First-principles data

| crystal | symmetry | case | functional | remark | cell volume per atom [Å3/atom] | lab value |
|---|---|---|---|---|---|---|
| Pt2Ni2Ga3Al3 | Pm | +3% equibiaxial strain in (001) | RPBE | - | 16.4 | - |
| WMoCo2 | Cmmm | - | LDA | - | 12.3 | - |
| orthorhombic tridymite (SiO2) | C2221 | -1.6% equibiaxial strain in (100) | non-SCC DFTB (tight binding) | - | 13.4 | unstrained SiO2 (C2221): volume 15.08 Å³/atom (diffraction) |
| ZrVN2 | R-3m | at 4 GPa | GGA-PBEsol | - | 10.0 | - |
| Pb3S2Se | P-3m1 | +0.8% equibiaxial strain in (0001) | LDA | - | 26.1 | - |
| Mg2SnSiO6 | R3 | -1.5% axial strain in the [0001] direction | rigid-ion Morse (force field) | - | 10.2 | - |
| NaSb | P4/mmm | +1% equibiaxial strain in (001) | PET-OMat-S (machine-learned potential) | - | 26.7 | unstrained NaSb (P21/c): volume 29.80 Å³/atom (diffraction) |
| LaN3O6 | R3m | - | MACE-MPA-0 (machine-learned potential) | doubtful: it relaxed to a cell whose proportions differ from the given one's by over 8% | 14.1 | - |
| Hf2TiNbN4 | Pmn21 | -2% equibiaxial strain in (001) | GGA-PBE | - | 10.7 | - |
| C | R-3m | -2% biaxial strain in the (0001) plane | GFN1-xTB (tight binding) | - | 8.4 | unstrained C (Fd-3m): volume 5.67 Å³/atom (303 K, diffraction) |
| RuWCN | P63mc | - | LDA | - | 10.1 | - |
| R8 Ge | - | - | GFN1-xTB (tight binding) | - | 22.4 | Ge (Fd-3m): volume 22.64 Å³/atom (298 K, diffraction) |
| MnS | R-3m | - | GGA-PBEsol | - | 16.0 | MnS (F-43m): volume 21.95 Å³/atom (diffraction) |
| Ga2TeSe | R3m | -1.5% equibiaxial strain in (0001) | MACE-MPA-0+D3(BJ) (machine-learned potential) | - | 26.4 | - |
| InGaN2 | P3m1 | -1.5% axial strain in the [1-100] direction | MACE-MPA-0 (machine-learned potential) | - | 13.7 | - |
| SrGaSO2 | P4/mmm | - | LDA | - | 14.6 | - |
| Ag2CuPb | P-6m2 | at 4 GPa | GGA-PBEsol | - | 17.7 | - |
| FeCo2Te4 | C2/m | at 2.5 GPa | GGA-PBE | - | 19.2 | - |
| Nb | - | - | r²SCAN | - | 18.3 | volume 18.07 Å³/atom (diffraction) |
| InGaO3 | Cm | -0.8% axial strain in the [001] direction | r²SCAN | - | 11.9 | unstrained InGaO3 (P63/mmc): volume 11.42 Å³/atom (diffraction) |
| Bi3InSeTe5 | Cm | - | r²SCAN | - | 34.5 | - |
| Zr4Al2CO | P-3m1 | - | GGA-PBEsol | - | 16.4 | - |
| Pt4GeSi | P-6m2 | at 2.5 GPa | AM05 | - | 14.6 | - |
| ZrTaCSi | R3m | at 8 GPa | PET-OMAD-S (machine-learned potential) | - | 14.0 | - |